Calculated properties

Compound; Symmetry; Method; Volume [Å³/atom]; experiment
Cu₃Sn; P6₃/mmc, hexagonal; OFR2; 13.9; Cu3Sn (Cmcm): volume 14.27 Å³/atom (293 K, diffraction)